Simulation summary

According to HISS, Sn₅GeSe₆ in C2/m, no. 12 has a calculated electronic gap between occupied and empty levels of 0.093 eV. According to r²SCAN, a Ge_Ti center in TiO₂-II (substitution level 1/8) (remark: doubtful: it includes the strain energy of another functional's geometry) has a substitution energy of 4.75 eV. According to GGA-PBEsol, Sr₄Cu₄Sb₃As in I4mm, no. 107 has a calculated band-gap energy of 0.00 eV. At the r²SCAN level, an I_S center in a sheet of GaSF (substitution level 1/12) (remark: doubtful) shows a M_tot per cell of 0.498 μ_B and a maximum site-projected spin moment of 0.012 μ_B. According to r²SCAN+rVV10+SOC, a Zr_Ta center (site 1 of 3) in Ta₇Nb in I4/mmm, no. 139 (14.3% Zr doping) has an electronic density of states near the Fermi level (within about 0.4 eV) of 1.349 states/eV per atom. At the LDA level, the (100) surface of TlIO4 in I41/a (8.8 Å film) shows an electron affinity of 4.72 eV. At the TASK level, the (010) surface of YHOSe in P2₁/m, no. 11 (17.8 Å thick film) shows a valence band maximum below the vacuum level of 4.89 eV. According to r²SCAN, a Nb_Ir center in IrO₂ in P4₂/mnm, no. 136 (substitution level 1/8) (remark: doubtful) has a substitution energy of -5.74 eV. At the RS-DDH level, a neutral B vacancy in BaBiBO4 in P-1 (28-atom cell) shows a calculated widest gap in the density of states around EF of 3.496 eV, a calculated electronic gap between occupied and empty levels of 3.496 eV, a M_tot per cell of 1 μ_B and a maximum site-projected spin moment of 0.711 μ_B. According to rigid-ion Morse (force field), Mg2GeO4 in Pnma has a V/N of 11.2 Å3/atom. In experiments on Mg2GeO4 (Fd-3m), the volume is 10.01 Å³/atom (diffraction). According to HSE, ZrF₄ in I4₁/amd, no. 141 has a calculated widest gap in the density of states around EF of 8.112 eV and a calculated electronic gap between occupied and empty levels of 8.112 eV. According to HSE, a neutral Bi_Cu center in BaCuBi in P6̄m2, no. 187 (24-atom supercell, referenced to the pure elements) (remark: doubtful: it includes the strain energy of another functional's geometry) has a defect formation enthalpy ΔHf of 0.44 eV. At the GFN1-xTB (tight binding) level, a neutral V_Si center (site 3 of 5) in MoSi₅C₆ in P3m1, no. 156 (48 atoms/cell) shows an electronic density of states near the Fermi level (within about 0.4 eV) of 0.270 states/eV per atom. According to PBEsol+D3(BJ), an Ag_Ge center (site 3 of 3) in triclinic CaGe₂O₅ (substitution level 1/8) has a M_tot per cell of 1.001 μ_B and a maximum site-projected spin moment of 0.500 μ_B. According to SOGGA, a S_As center in B₄PAsSb₂ in Pmm2, no. 25 (substitution level 1/8) (remark: doubtful: it includes the strain energy of another functional's geometry) has a substitution energy of 0.77 eV. At the PBEsol+DMFT level, HfTiNb₂Co₂Si₄ in Cm, no. 8 shows a calculated band-gap energy of 0.00 eV.